Calculated properties

Q: What does r²SCAN+SOC give for Pt<sub>5</sub>In (P-62m) (-0.8% biaxial strain in the (0001) plane)?
A: The atomic volume is 16 Å^3/atom.

Q: What does HSE06 hybrid DFT give for TiNbVW (F-43m) (+0.75% biaxial strain in the (001) plane)?
A: The atomic volume is 16 Å^3/atom.

Q: What does HSE03 give for ZrIrSb (F-43m) (-1.2% biaxial strain in the (001) plane)?
A: The calculated band gap is 1.9 eV.
Experiment gives unstrained ZrIrSb (F-43m) an optical gap of 1.9 eV (diffuse reflectance).

Task: estimate the HSE06 hybrid DFT result for SrZn<sub>2</sub>Si<sub>2</sub>N (Fmmm).
Answer: calculated band gap 0.0 eV

Q: What does HSE06 hybrid DFT give for Cs<sub>2</sub>BaMnBr<sub>6</sub> (P-3m1)?
A: The unit-cell parameter a is 8.000 Å, the c is 7.802 Å, the ρ<sub>calc</sub> is 3.600 g/cm^3, the mean nearest-neighbor separation is 2.964 Å and the mean Cs–neighbor distance (9 nearest neighbors) is 3.907 Å.

Task: estimate the GFN1-xTB (tight binding) result for Ag<sub>2</sub>TeI<sub>4</sub> (I4/m) (+1.6% biaxial strain in the (100) plane).
Answer: E<sub>strain</sub> 1.739 meV/atom and mean in-plane normal stress in the tension-positive convention 0.475 GPa

Q: What does r2SCAN meta-GGA give for GaPS2Se2 (#1)?
A: The atomic volume is 25 Å^3/atom.

Q: What does GFN1-xTB (tight binding) give for wurtzite BP (-3% biaxial strain in the (0001) plane)?
A: The E<sub>strain</sub> is 30.91 meV/atom and the mean in-plane normal stress in the tension-positive convention is -14.58 GPa.

Q: What does DFT (PBEsol) give for YRu<sub>2</sub>GeSi (I4mm) (+3% biaxial strain in the (001) plane, other dimensions held)?
A: The frequency of the lowest Γ-point optical mode (negative values denote imaginary frequencies) is 113.0 cm-1.

Q: What does PET-MAD-S 1.6 (machine-learned potential) give for Cs5HBr4 (I4/m)?
A: The formation energy from the elements is -1.7 eV per atom.

Q: What does PET-MAD-S 1.6 (machine-learned potential) give for Rb<sub>2</sub>NaHgF<sub>6</sub> (Fm-3m)?
A: The longitudinal wave velocity of the polycrystalline aggregate is 3.624 km/s, the transverse elastic wave velocity in the polycrystal is 1.894 km/s and the θ<sub>D</sub> from the mean sound velocity is 245.9 K.

Task: estimate the PET-OMAD-S (machine-learned potential) result for PdBaGeSi2 (#107).
Answer: frequency of the lowest Γ-point optical mode (negative values denote imaginary frequencies) 107.2 cm-1

Task: estimate the r2SCAN meta-GGA result for KGeP (P3m1).
Answer: ρ<sub>calc</sub> 3.130 g/cm^3, mean nearest-neighbor separation 2.703 Å, unit-cell parameter a 3.751 Å, c 6.213 Å and average distance from the K site to its 6 nearest neighbors 3.340 Å

Q: What does MACE-MPA-0 (machine-learned potential) give for YTi<sub>2</sub>Mn<sub>3</sub> (P4/mmm)?
A: The formation energy from the elements is 0.0 eV per atom.

Task: estimate the GW (G₀W₀@r²SCAN) result for BaNb<sub>2</sub>O<sub>6</sub> (C2/m) (-1.6% uniaxial strain along [001]).
Answer: calculated direct gap E<sub>g</sub>,dir 5.574 eV
Experimentally, unstrained BaNb2O6 (C2221) has a band gap of 3.77 eV (powder, diffuse reflectance).

Q: What does DFT-LDA give for ordered GaAs<sub>0.2</sub>Sb<sub>0.8</sub> (R3m)?
A: The atomic volume is 27 Å^3/atom.